According to DFT-PBE, RhCo₂Pt₃ (101) (P4/mmm) (5.3 Å film) has a magnetic moment of 0.92 μB per atom.

At the DFT-r2SCAN level, FeCoNi (Imm2) shows a magnetic moment of 1.75 μB per atom. Experiment gives Fe0.3333Co0.3333Ni0.3333 (alloy, Fm-3m) a saturation moment per atom of 1.7 μB (5 K, SQUID magnetometry).

According to DFT-PBE, Mn₃Al (110) (Fm3̄m) (8.1 Å film) (remark: not the ground state; doubtful: the cells may be in different spin or electronic states, so their differences needn't come from the stated change) has a magnetic moment of 0.87 μB per atom.

At the AM05 level, K₂ReI₆ (Fm3̄m) shows a magnetic moment of 0.33 μB per atom.

According to LDA (VWN), a (001) film of Co2CuAl (about 8 Å thick (on the ordered crystal's own axes), with In for the outermost Al) has a magnetic moment of 0.59 μB per atom.

At the rSCAN level, Co (Fm-3m) shows a magnetic moment of 1.82 μB per atom. In the lab, it shows a saturation moment per atom of 1.7 μB (fcc, bulk phase value).

According to DFT-PBEsol, MnNiTe₂ (P3̄m1) has a magnetic moment of 0.81 μB per atom.

At the rev-vdW-DF2 level, a freestanding sheet of NiClI (R3m) (1 layer) shows a magnetic moment of 0.66 μB per atom.

According to DFT-PBEsol, CoCuRh₄O₈ (F4̄3m) has a magnetic moment of 0.26 μB per atom.

At the DFT-PBEsol level, CrTiHfN₃ (110) (I4mm) (8.6 Å film) shows a magnetic moment of 0.44 μB per atom.

At the DFT-PBEsol level, the (110) surface of FePtNi2 (Pmmm) (4.2 Å film) shows a magnetic moment of 1.21 μB per atom.

According to DFT-PBE, Ti₆NbMoCo₁₆ (I4̄2m) has a magnetic moment of 0.18 μB per atom.

At the DFT-PBEsol level, NiAu (001) (C2/m) (12.9 Å film) shows a magnetic moment of 0.23 μB per atom.

According to DFT-HSE06, Rb2CrF6 (Fm-3m) has a magnetic moment of 0.22 μB per atom.

According to DFT (LDA), CrTaN₂ (Cm) (remark: not the ground state) has a magnetic moment of 0.38 μB per atom.

According to DFT-PBE, L10 NiFe (110) (10.5 Å film) has a magnetic moment of 1.68 μB per atom.

At the DFT-r2SCAN level, WCoIr (Imma) shows a magnetic moment of 0.54 μB per atom.

At the DFT-PBEsol level, a (001)-cut slab of Cu (about 11 Å thick, with Ni for the outermost Cu) shows a magnetic moment of 0.15 μB per atom.

According to AM05, a (101̄0)-cut slab of PdCrSb₂ (about 7 Å thick, with Si for the outermost Sb) has a magnetic moment of 0.80 μB per atom.

At the DFT-PBEsol level, the (11-20) surface of CoCu (P-6m2) (4.9 Å film) shows a magnetic moment of 0.87 μB per atom.

At the WC level, Ba₂CoMnO₅ (P4/mmm) shows a magnetic moment of 0.66 μB per atom.

At the DFT-PBE level, CoNiCu (P3m1) shows a magnetic moment of 0.73 μB per atom.

According to DFT-PBE, Fe₃Pd (010) (Cmmm) (6.3 Å film) has a magnetic moment of 2.17 μB per atom.

According to DFT-r2SCAN, the (001) surface of MnAu2 (I4/mmm) (4.3 Å film) has a magnetic moment of 1.56 μB per atom.

According to BLYP, Cr₂AsSb (112̄0) (P6̄m2) (7.6 Å film) has a magnetic moment of 1.46 μB per atom.

At the DFT-PBEsol level, NiCu (100) (C2/m) (8.1 Å film) shows a magnetic moment of 0.15 μB per atom.

According to DFT-PBEsol, Ca₂ZrRuO₆ (I4/m) has a magnetic moment of 0.20 μB per atom.

According to DFT-PBE, NbMn (010) (Cmmm) (6.8 Å film) has a magnetic moment of 0.58 μB per atom.

According to DFT (LDA), Ca₂VTaO₆ (P4/mmm) has a magnetic moment of 0.17 μB per atom.

At the DFT-PBE level, Co₃Pd (110) (Pmmm) (8.3 Å film) shows a magnetic moment of 1.42 μB per atom.

At the PBE+U level, the (100) surface plane of VO₂(R) (4.6 Å film) shows a magnetic moment of 0.33 μB per atom.

At the DFT-r2SCAN level, Cu2Sb-type MnAlGe (100) (7.7 Å film) shows a magnetic moment of 0.95 μB per atom.